DFT results

RbHfBr$_{3}$ [P6$_{3}$/mmc] | DFT-LDA (remark: without LO-TO splitting) | top optical phonon: 200 cm-1
MnNi14Sn [P4/mmm] | DFT (PBEsol) (remark: without LO-TO splitting) | top optical phonon: 311 cm-1
Fe$_{2}$Pt$_{3}$Pd$_{7}$ [C2/m] | HSE12s | computed band gap: 0.00 eV
BaCeMn$_{2}$O$_{6}$ [P4/mmm] | MACE-MPA-0 (machine-learned potential) | shear modulus (Hill average): 75.70 GPa | Young's modulus (Hill average): 194.8 GPa | elastic constant C11: 240.9 GPa | elastic constant C12: 126.5 GPa | elastic constant C13: 100.5 GPa | elastic constant C33: 234.9 GPa
HfZrTi$_{2}$V$_{2}$Ru$_{2}$ [P-4m2] | DFT (PBEsol) | net moment: 0.00 μB/atom
Hf$_{2}$MoC$_{2}$N [Imm2] | PET-MAD-S 1.6 (machine-learned potential) | volume: 11.5 Å³/atom
Cs$_{2}$PtAs$_{2}$ [Cmcm] | DFT (PBEsol) | elastic Debye temperature: 128.1 K
O (oxygen) [P4$_{2}$/mnm], under 3 GPa | HSE06+D3 | lattice constant c: 3.258 Å | density: 1.865 g/cm³; vs expt.: O (solid) at ambient pressure: density = 1.568 g/cm³ (0 K)
NiAs-type MgTe [P63/mmc], +1% uniaxial strain along [1-100] | WC | computed band gap: 0.84 eV; vs expt.: unstrained MgTe (phase not stated): band gap = 3.49 eV
IrPd$_{8}$ [I4/mmm] | PBEsol+DMFT | largest lasting moment of a d shell in the paramagnet: 0.081 μB | largest instantaneous moment of a d shell: 0.743 μB | mass enhancement of the quasiparticles: 1.111
NaAs$_{3}$O$_{4}$I$_{2}$ [Amm2], under 4 GPa | PBEsol+D3(BJ) | mean electron mass: 0.26 m_e
TiSb$_{2}$O$_{6}$F$_{2}$ [P-3m1] | DD-RSH-CAM | computed band gap: 4.61 eV
BaSrHgSn [F-43m] | DFT (PBEsol) | energy of formation: -0.67 eV/atom
Ta6PdAu [P4/mmm] | PET-OMAD-S (machine-learned potential) | shear modulus (Hill average): 55.96 GPa | Young's modulus (Hill average): 153.3 GPa | elastic constant C11: 241.3 GPa | elastic constant C12: 200.3 GPa | elastic constant C13: 157.4 GPa | elastic constant C33: 250.6 GPa
rutile magnesium fluoride, -2% (001) biaxial strain | r2SCAN+D3(BJ) | volume: 10.3 Å³/atom; vs expt.: unstrained MgF2 (P42/mnm): volume = 10.87 Å³/atom (diffraction)
ZrS$_{2}$ (zirconium disulfide) [R-3m] | r2SCAN+D3(BJ) | volume: 23.0 Å³/atom